At the G0W0 with spin-orbit coupling level, zinc blende gallium nitride (F-43m, #216) shows a computed band gap of 3.32 eV. As measured, it has a band gap of 3.3 eV (zincblende, 0 K).
According to r2SCAN, Bi3Rh3O11 (Pmn21) has a computed band gap of 0.00 eV.
According to DD-RSH-CAM with spin-orbit coupling, rhombohedral silver tantalate (R-3, #148) has a computed band gap of 5.15 eV.
At the HSE06 level, rhombohedral SbSiTe3 (R-3, #148) shows a computed band gap of 0.92 eV. Measurements on SbSiTe3 (R-3) find a band gap of 0.6 eV (powder, optical absorption edge).
According to HSE06, NaIrO2 (R-3m) has a computed band gap of 3.20 eV.
At the HSE06 level, rhombohedral sodium bismuth sulfide (R-3m, #166) shows a computed band gap of 2.12 eV. In experiments on NaBiS2 (alloy, Fm-3m), the band gap is 1.4 eV (nanostructure, optical absorption).
According to HSE06, tetragonal ordered In0.4Al0.6Sb (I-4m2, #119) has a computed band gap of 1.43 eV.
According to r²SCAN+rVV10, HfOS (R3m) has a computed band gap of 2.23 eV.